Computed values

orthorhombic LaZnAl (space group Imm2, no. 44), +2% biaxial strain in the (001) plane
functional: r2SCAN+SOC
volume per atom: 23.5 Å3/atom

trigonal Cd$_2$SnS$_2$Te (space group P3m1, no. 156)
functional: PBEsol
volume per atom: 23.2 Å3/atom

HfNi6Sn (space group P4/mmm)
functional: optB88-vdW
volume per atom: 13.1 Å3/atom

tetragonal ordered HgSn$_{0.5}$Ge$_{0.5}$Sb$_2$ (space group I$\bar{4}$, no. 82)
functional: SevenNet-0 (machine-learned potential)
volume per atom: 34.9 Å3/atom

tetragonal TaWN (space group P4/nmm, no. 129)
functional: PET-OMAD-S (machine-learned potential)
volume per atom: 12.3 Å3/atom

monoclinic ordered Hg$_{0.5}$Cd$_{0.5}$Te (space group Cm, no. 8)
functional: r2SCAN-L
volume per atom: 36.0 Å3/atom

monoclinic TiNiPt$_3$ (space group Cm, no. 8)
functional: SevenNet-l3i5 (machine-learned potential)
volume per atom: 14.6 Å3/atom

rhombohedral SrAg$_2$PbCl$_6$ (space group R$\bar{3}$, no. 148), at 4.5 GPa
functional: r2SCAN
volume per atom: 25.1 Å3/atom

tetragonal Zr$_4$CuZn (space group P4/mmm, no. 123)
functional: r2SCAN
volume per atom: 19.8 Å3/atom

CdTe (space group P42/mnm)
functional: Stillinger-Weber (force field)
volume per atom: 36.8 Å3/atom
expt.: CdTe (F-43m): volume = 34.01 Å³/atom (diffraction)

monoclinic ordered BBr$_{0.5}$I$_{2.5}$ (space group Pm, no. 6), at 2 GPa
functional: r2SCAN+D3(BJ)
volume per atom: 32.2 Å3/atom

tetragonal ScPd$_5$S (space group P4/mmm, no. 123)
functional: HSE03+SOC
volume per atom: 15.6 Å3/atom